Calculated properties

crystal; space group; system; theory; remark; result; expt.
Al2CuAgO4; #187; -; MACE-MPA-0 (machine-learned potential); -; formation energy -2.15 eV atom⁻¹; -
Co5In2Ni; R3m; +1% biaxial strain in the (10-10) plane; PET-OMat-S (machine-learned potential); -; "E_strained − E_unstrained 1.364 meV per atom; average in-plane normal stress (+ tensile, − compressive) 1.612 GPa"; -
Cs2AgSiBr5Cl; #107; -; HSE06; doubtful: this method may have relaxed the cell to another structure than the given one; B_0 14 GPa; -
LaZnAl2Ga; I4mm; -; r2SCAN; -; formation energy -0.56 eV atom⁻¹; -
TaTiMn; Imma; -; PBEsol; -; "density ρ 10.82 g/cm^3; average nearest-neighbor distance ⟨d_NN⟩ 2.585 angstrom; cell parameter a 4.921 angstrom; cell length b 5.157 angstrom; cell parameter along the c axis 6.866 angstrom; ⟨d_NN⟩ (Ti site, 6-fold coordination) 2.509 angstrom"; -
BaCF; #12; under +3% shear between [100] and [010]; BLYP+D3; -; calculated E_g (direct) 3.697 eV; -
NaNbSe2; P-6m2; on the lattice of NaNbS2; HSE06; -; "average nearest-neighbor distance ⟨d_NN⟩ 2.600 angstrom; ⟨d_NN⟩ (Se site, 3-fold coordination) 2.549 angstrom"; -
LuMn2Sn2; #139; (100) in-plane biaxial strain of -3%; r2SCAN; not the ground state; net magnetic moment μ 0.00 μB/atom; -
Ti4Mo3; #8; 10 GPa; EAM (force field); -; volume 15.7 Å³/atom; -
C4H4I2ZnN2; #74; 1.5 GPa; PET-OMat-S+D3(BJ) (machine-learned potential); -; volume 13.4 Å³/atom; -
Ga3AlPAs3; #25; uniaxially strained by +3% along [100]; HSE06; -; volume 22.6 Å³/atom; -
SrCaPt2O6; #12; -; HSE06; -; electron band mass 1.05 m₀; -
Ca2HfBiO6; #14; -; PBEsol; -; ⟨d_NN⟩ (Ca site, 8-fold coordination) 2.573 angstrom; -
Bi3SbSe2Te4; #6; -; MACE-MPA-0+D3(BJ) (machine-learned potential); -; volume 31.6 Å³/atom; -
Ta2Nb2AsP7; #1; -; PET-OMat-S (machine-learned potential); -; volume 16.5 Å³/atom; -
ordered Co2Si0.5Ge0.5; #26; using the Ru4SiGe cell parameters; r2SCAN; -; net magnetic moment μ 0.90 μB/atom; -
Pt8SbP2; #12; -; PET-OMat-S (machine-learned potential); -; formation energy -0.27 eV atom⁻¹; -
MnIr4CuAl2; #123; using the MnIr4CuGa2 cell parameters; r2SCAN; doubtful; net magnetic moment μ 0.00 μB/atom; -
C10H24Cu2N4O8; #2; 1 GPa; rVV10; "not the ground state; doubtful"; volume 8.1 Å³/atom; C10H24Cu2N4O8 (P-1) at ambient pressure: volume = 8.57 Å³/atom (123 K, diffraction)
BaLaPd2As2; #164; -; MS-PBEl; -; volume 24.3 Å³/atom; -
Sr2ZnAsSb; Cmc21; -; PBEsol; -; formation energy -0.89 eV atom⁻¹; -
magnesium acetylide; #136; +3% biaxial strain parallel to (100), zero out-of-plane strain; PBEsol; doubtful; hole effective mass (harmonic mean over directions) 1.448 m₀; -
Sr2HgAsSb; Cmc21; +1% biaxial strain in the (001) plane; BEEF-vdW; -; calculated energy band gap 0.00 eV; -
Rb2TiBrCl5; #107; uniaxially strained by +0.75% along [110]; PET-OMat-S (machine-learned potential); -; volume 31.0 Å³/atom; -
Ga5P2AsSb2; #119; -; r2SCAN; -; calculated energy band gap 0.66 eV; -
montroydite (HgO); Pnma; +1.5% uniaxial strain along [100]; rev-vdW-DF2; -; "E_strained − E_unstrained 0.961 meV per atom; uniaxial tensile stress (negative in compression) 1.240 GPa"; -
Ag2Al2S3Te; #5; -; N12-SX; -; calculated E_g (direct) 2.708 eV; -
ScInAl2N4; Cmmm; at 1.5 GPa; r2SCAN; -; calculated energy band gap 2.60 eV; -
Rb4HfTe4; #121; -; SevenNet-0+D3(BJ) (machine-learned potential); -; frequency of the lowest Γ-point optical mode (negative values denote imaginary frequencies) 15.72 cm-1; -
C5RuSe5; #15; -; rVV10; -; formation energy 0.99 eV atom⁻¹; -
MgTiCdGa; #47; (010) in-plane biaxial strain of -1.5%; LDA+SOC; -; calculated energy band gap 0.00 eV; -
Cu2Au3Sb; #65; -; BEEF-vdW; -; D(E) averaged from about 0.2 eV below to about 0.2 eV above E_F 0.319 states/eV per atom; -